Computed values

| Compound | Symmetry | System | Method | Remark | Result | measured |
|---|---|---|---|---|---|---|
| NaSH | R3m | - | PBEsol+D3(BJ) | - | E_f -0.79 eV atom⁻¹ | NaSH (R-3m): formation enthalpy = -56.76 kcal/mol, or -0.8205 eV/atom |
| Na4Br3Cl | Pm-3m | - | DFT-PBE | - | E_f -1.69 eV atom⁻¹ | - |
| CaF2-type CoSi2 | - | - | SCAN | - | elastic constant C44 81.14 GPa | C44 = 84 GPa (single crystal, 298 K, ultrasonic) |
| W2Mo2SeTe7 | P3m1 | +1.2% shear strain between [1-100] and [0001] | rev-vdW-DF2 | - | average nearest-neighbor distance ⟨dNN⟩ 2.709 angstrom; shortest center-to-vertex distance in the Te coordination polyhedron 2.731 angstrom; maximum first-shell bond length around tellurium 2.747 angstrom | - |
| In2Al2P3As | Pmm2 | with the lattice vectors of In2Ga2P3As | WC | - | calculated band gap 1.23 eV | - |
| GeSi2N4 | Pm | uniaxial strain ∥ [001]: -3% | GFN1-xTB (tight binding) | - | volume 11.7 Å³/atom | - |
| RuO2 | Pa-3 | at 3 GPa | GFN1-xTB (tight binding) | - | volume 9.6 Å³/atom | RuO2 (P42/mnm) at ambient pressure: volume = 10.46 Å³/atom (diffraction) |
| ZrSn2S6 | - | sheet | r2SCAN+rVV10 | - | ionisation energy 6.92 eV | - |
| In3Ga2N3As2 | Imm2 | - | PET-OMat-S (machine-learned potential) | - | E_f 0.00 eV atom⁻¹ | - |
| PdS2 | P-3m1 | - | DFT-PBEsol | doubtful: it includes the strain energy of another functional's geometry | relative energy vs. the Pbca polymorph 6.42 meV/atom | - |
| KBa4Sb3O | I4/mcm | +2% uniaxial strain along [001], other dimensions held | PW91 | - | calculated band gap 1.07 eV | - |
| SrCaCu2Bi4 | P4mm | - | DFT-PBE | - | volume 27.5 Å³/atom | - |
| CoCd | P-6m2 | - | DFT-PBEsol | - | mass density 9.653 g cm⁻³; average nearest-neighbor distance ⟨dNN⟩ 2.730 angstrom; lattice parameter along the a axis 2.775 angstrom; c lattice constant 4.420 angstrom; mean distance between the cadmium site and the 12 closest atoms 2.752 angstrom | - |
| MgCl2 | P42/mnm | - | DFT-PBE | - | volume 22.5 Å³/atom | MgCl2 (P-3m1): volume = 22.68 Å³/atom (diffraction) |
| Sc2PBr | P4/mmm | - | DFT-PBEsol | - | E_f -1.01 eV atom⁻¹ | - |
| CaHfNi2C2 | P-4m2 | -3% biaxial strain in the (001) plane, other dimensions held | AM05 | - | density of states within about 0.2 eV of the Fermi energy 0.398 states/eV per atom; energy relative to the unstrained structure 36.50 meV/atom; mean in-plane stress (negative in compression) -14.82 GPa | - |
| Ir3MgN | Pm-3m | - | MS2 | doubtful: it includes the strain energy of another functional's geometry | E_f 0.41 eV atom⁻¹ | - |
| CaZrCo10 | P6/mmm | - | rev-vdW-DF2 | - | density of states within about 0.4 eV of the Fermi energy 1.458 states/eV per atom; spin polarization P close to the Fermi level -62.20 %; maximum local spin moment 1.558 μB | - |
| ScZn2Te3Cl | P-6m2 | - | DFT-PBE | doubtful: the gap is so narrow that the bands may be crossed or inverted | calculated band gap 0.03 eV | - |
| Ga4PAs3 | Pmm2 | - | PET-MAD-S 1.6 (machine-learned potential) | - | bulk modulus 66 GPa | - |
| SnGeRhVSe6 | - | sheet | optB86b-vdW | - | calculated band gap 0.31 eV | - |
| vacancy-ordered double perovskite Cs2SnCl6 | - | - | HSEsol | - | calculated band gap 3.94 eV | optical gap = 4.39 eV (powder, UV-vis absorption edge) |
| B2NSb | P3m1 | (0001) biaxial strain, ε = +1% | DFT-PBE | - | strain component in the direction normal to (0001) -0.338 % | - |
| rock-salt VC | Fm-3m | - | DFT-PBEsol | - | volume 8.8 Å³/atom | volume = 9.14 Å³/atom (diffraction) |
| LiF | - | - | hybrid DFT (HSE06) | - | calculated lowest direct band-gap energy E_dir 11.56 eV | band gap = 14.2 eV (bulk) |
| ordered Si0.125Ge0.875 | P3m1 | - | PET-MAD-S 1.6 (machine-learned potential) | - | E_f 0.01 eV atom⁻¹ | - |
| ordered Si0.5Sn0.5 | Pmma | (100) biaxial strain, ε = -1.2% | DFT-PBEsol | - | energy relative to the unstrained structure 3.519 meV/atom; mean in-plane stress (negative in compression) -1.676 GPa | - |
| ordered Zr0.25Ti0.75O2 | C2/m | (001) biaxial strain, ε = -2% | DFT (LDA) | - | maximum first-shell bond length around zirconium 2.064 angstrom; strain component in the direction normal to (001) 2.472 % | - |
| MgPd3 | Cmmm | - | DFT-PBE | - | volume 15.6 Å³/atom | - |
| FeIrPt2 | Fm-3m | with the lattice vectors of FeIrNi2 | DFT-PBE | - | average nearest-neighbor distance ⟨dNN⟩ 2.483 angstrom; mean distance between the platinum site and the 8 closest atoms 2.483 angstrom | - |
| ZrVC2 | R-3m | uniaxial strain ∥ [11-20]: -1.2% | LDA (VWN) | - | density of states within about 0.2 eV of the Fermi energy 0.452 states/eV per atom; average vF 3.939 10⁵ m/s | - |
| BiPbGeTaO6 | F-43m | - | DFT-PBE | - | E_f -1.38 eV atom⁻¹ | - |